DFT results

Task: estimate the r2SCAN on HSE06 geometries result for Al on Hf's site next to a vacancy of O in HfZrO4 (Pc) (polar orthorhombic phase, Hf and Zr in alternate (001) planes, charge 0, spin 1/2, on the O site with 2 Hf and 2 Zr at a mean 2.19 Å, about C1 symmetry, nucleus: O with 1 Al at 2.01 Å, 2 Zr at 2.19 to 2.46 Å and 1 Hf at 2.21 Å, 2.21 Å from the atom with the most spin) (remark: in a test radical the isotropic part was over 25% off the all-electron value).
Answer: isotropic ¹⁷O hyperfine coupling a -9.69 MHz and axial ¹⁷O hyperfine coupling b (A∥ = a + 2b) -2.39 MHz

Task: estimate the r2SCAN ΔSCF on r2SCAN+rVV10 geometries result for a surface Zn atom (bonded to 3 O, and to S of the adsorbate; 1.1 Å below the adsorbate-free surface's top heavy atom) beside reacted EtSH (split into C2H5S (on Zn) and H (on O)) on hydroxylated wurtzite ZnO(0001), with 5.6 bridging OH per nm² (coverage 0.92 per nm²) (remark: its lab check passed, but had no case like this; the slab has an unscreened polarization field; other products may be lower).
Answer: final-state (screening) part of the Zn 2p3/2 shift (relative to the substrate's own line) -0.12 eV

Q: What does rev-vdW-DF2//r2SCAN+rVV10 give for an inhibitor layer of hexafluoroacetylacetone (enol) (bound by Hhfac + NH2* → C5HO2F6* + NH3) on amorphous Si3N4 with 4.3 NH2 and 4.3 NH per nm² (1.16 nm² cell) (remark: r2SCAN+rVV10 missed its lab check on layers' densities and losses; one patch of a glass that a learned potential made; the slab has a lower form)?
A: The reaction energy per added molecule (from 0 to 0.9 per nm²) is -0.58 eV, the reaction energy per added molecule (from 0.9 to 1.7 per nm²) is -0.54 eV and the reaction energy per added molecule (from 1.7 to 2.6 per nm²) is 0.37 eV.

Task: estimate the RPBE result for the Al vacancy on Al-terminated D022 Al3Nb(103) (ideal cut, lowest-energy termination) (remark: the same calculation in r2SCAN missed its lab check on pure metals' adatoms; uses lower magnetic states in which it wasn't relaxed; this ideal face wouldn't be stable in equilibrium).
Answer: migration barrier (along [010]) 0.76 eV and migration barrier (across [010]) 1.49 eV

Task: estimate the PBE0-D3(BJ)//ωB97X-D3(BJ) result for the gas-phase dissociation ZnCl(hmds) → Zn(hmds) + Cl (hmds: bis(trimethylsilyl)amido) (remark: not checked against measurements).
Answer: bond dissociation energy at 0 K 4.58 eV

Q: What does DFT-PBEsol give for Mg2Ni3P (R-3m)?
A: The lattice constant a is 4.9225 Å and the lattice constant c is 10.7452 Å.
As measured, it has a = 4.971, c = 10.961 Å (X-ray diffraction).

Q: What does transition-state theory on rev-vdW-DF2//r2SCAN+rVV10 give for the reaction N-H* + Hf(MeCp)2Me2 → N-Hf(MeCp)Me2* + MeCpH (Hf(MeCp)2Me2 = dimethylbis(methylcyclopentadienyl)hafnium) on AlN(0001) with 3/4 ML NH2 and 1/4 ML NH3 on the top-layer Al atoms (cell footprint 1.00 nm², gas pressure set to 10 Pa) (remark: this method missed its lab check on sticking probabilities; a higher saddle may lie on the way; a lower path may exist; crowded by its periodic images; the polar slab has an unscreened field; with estimated vibrations)?
A: The log10 of the net rate per site in s⁻¹, ignoring competing reactions (150 °C) is -25.7, the log10 of the net rate per site in s⁻¹, ignoring competing reactions (250 °C) is -21.2, the log10 of the net rate per site in s⁻¹, ignoring competing reactions (350 °C) is -18.1 and the log10 of the net rate per site in s⁻¹, ignoring competing reactions (450 °C) is -15.9.

Q: What does rev-vdW-DF2 give for the band of the Ge-B stretch of BH2 bonded to two Ge (mixed with the skeletal bend at Ge bonded to B, Ge and two Si; the lower in wavenumber of 2 such; one mode per cell) at the reacting site after the step BH3(g) + H* → BH2* + H2(g) (at a surface Ge atom next to Ge) on Si(001)-2x1 with a chemisorbed H layer (2.4 nm² per periodic cell) (remark: the product may have lower forms)?
A: The harmonic wavenumber is 341 cm-1.